DFT results

compound & space group & case & functional & remark & result & experimental value \\
\hline
Tl$_3$SbS$_3$ & R3m & neutral Sb monovacancy (VSb), 28-atom supercell, elemental reference states & r²SCAN & - & formation energy 3.6 eV & - \\
NbSnS$_4$ & C2/m & two-dimensional structure, 2-layer-thick film & PBE+D3(BJ) & - & average nearest-neighbor distance 2.476 Å; thickness d from the bottommost to the topmost atom 8.601 Å; average interlayer spacing 5.640 Å & - \\
Na$_4$Fe$_3$ZnAs$_4$ & Pmm2 & Pb replacing As (PbAs) (next to 3 Fe and 1 Zn), Pb doping level: 12.5% & GGA-PBE & - & lattice parameter a 3.984 Å; b-axis length 8.062 Å; length of lattice vector c 7.380 Å; average distance from the dopant site to its 4 nearest neighbors 2.761 Å; change in average atomic volume 3.941 % & - \\
Ti$_3$Pb(0001) surface & P6$_3$/mmc & 9.5 Å thin film & r²SCAN & - & average nearest-neighbor distance 2.819 Å; slab thickness d between the centres of the outermost atoms 7.916 Å; minimum distance between any two atoms 2.768 Å & - \\
Y$_2$TaNbO$_8$ & C2 & - & HSE06@PBE & - & calculated width of the largest electronic gap close to E$_F$ 5.689 eV; calculated E$_{LUMO}$ − E$_{HOMO}$ 5.689 eV & - \\
MgZnO$_2$(11$\bar{2}$0) surface & R3m & 6.5 Å thin film & HSE06@PBE & - & E$_{vac}$ − E$_{CBM}$ 3.3 eV & - \\
Li$_3$Ag$_5$ & P3m1 & - & WC & - & DOS within ~0.4 eV of E$_F$ 0.322 states/eV per atom & - \\
rock salt lead monotelluride(001) surface & - & 13.1 Å thin film & MACE-MPA-0 (machine-learned potential) & - & E$_{surf}$ 0.1 J/m2 & - \\
In$_2$AsP & P3m1 & - & GGA-PBEsol & - & lattice parameter a 4.219 Å; length of lattice vector c 6.934 Å; mass per unit volume 5.211 g cm⁻³; average nearest-neighbor distance 2.571 Å; average distance between P and its 4 nearest neighbours 2.565 Å & - \\
potassium lutetium sulfide (KLuS$_2$) & C2/m & Cl replacing S (ClS), -1.5% (10$\bar{1}$0) epitaxial strain, dopant fraction 1/18 & GGA-PBEsol & - & calculated width of the largest electronic gap close to E$_F$ 2.074 eV; calculated E$_{LUMO}$ − E$_{HOMO}$ 0.000 eV & KLuS2 (R-3m): optical gap = 4.03 eV (at room temperature, by photoluminescence excitation, on Eu-doped single-crystalline platelets) \\
wurtzite CdS & P63mc & Br substituting for S, 1 in 18 & GGA-PBEsol & - & calculated width of the largest electronic gap close to E$_F$ 1.035 eV; calculated E$_{LUMO}$ − E$_{HOMO}$ 0.000 eV & undoped CdS (P63mc): band gap = 2.4 eV (295 K) \\
β-trigermanium tetranitride(0001) surface & P6$_3$/m & 6.2 Å thin film & GGA-PBEsol & - & VBM depth below vacuum 6.3 eV & - \\
pyrite-type palladium diselenide & - & Sb replacing Se (SbSe), 1/16 substitution & SCAN & - & DOS within ~0.4 eV of E$_F$ 0.527 states/eV per atom & - \\
GeSiO4 & Cmmm & (010) surface, 12.3 Å film & HSE06@PBE & - & calculated E$_g$ (direct) 4.097 eV & - \\
SrBiTe$_2$F & - & two-dimensional structure & r²SCAN & doubtful: the k-mesh, or the interpolation on it, may be too coarse & VBM depth below vacuum 5.2 eV & - \\
LiScS$_2$(11$\bar{2}$0) surface & R$\bar{3}$m & 5.5 Å thin film & optB88-vdW & doubtful: it includes the strain energy of another functional's geometry & E$_{surf}$ 1.2 J/m2 & - \\
GaAlSbAs & I2$_1$2$_1$2$_1$ & - & GGA-PBE & - & mass per unit volume 4.560 g cm⁻³; average nearest-neighbor distance 2.546 Å; lattice parameter a 5.985 Å; b-axis length 5.990 Å; length of lattice vector c 11.92 Å; average distance between Sb and its 4 nearest neighbours 2.678 Å & - \\
diantimony triselenide (Sb$_2$Se$_3$) & - & I replacing Se (ISe) (site 1 of 3) in a sheet, I doping level: 16.7% & HSE & doubtful & E$_{vac}$ − E$_{CBM}$ 4.1 eV & - \\
ZrN & Immm & - & GGA-PBEsol & - & lattice parameter a 3.220 Å; b-axis length 3.221 Å; length of lattice vector c 4.553 Å; mass per unit volume 7.400 g cm⁻³; average nearest-neighbor distance 2.277 Å; average distance between Zr and its 6 nearest neighbours 2.277 Å & ZrN (fcc, Fm-3m): density = 7.32 g/cm³ \\
hexagonal Pd$_2$Ge(10$\bar{1}$0) surface & P$\bar{6}$2m & 17.3 Å thin film & SevenNet-l3i5 (machine-learned potential) & - & E$_{surf}$ 1.0 J/m2 & - \\
Hf$_2$TiSe$_6$ & C2/m & neutral Se monovacancy (VSe) (next to 1 Hf and 2 Ti), supercell of 27 atoms & optB88-vdW & - & DOS within ~0.4 eV of E$_F$ 0.389 states/eV per atom & - \\
NiRu & P4/mmm & (101) surface, 12.7 Å film & AM05 & doubtful: it includes the strain energy of another functional's geometry & E$_{surf}$ 2.6 J/m2 & - \\
HfTiSe$_2$Te$_2$ & P2/m & - & PBE+D3(BJ) & - & V/N 25 A^3/atom & - \\
Zr$_2$AlN(10$\bar{1}$0) surface & P6$_3$/mmc & 8.4 Å thin film & GGA-PBEsol & - & DOS within ~0.2 eV of E$_F$ 0.710 states/eV per atom & - \\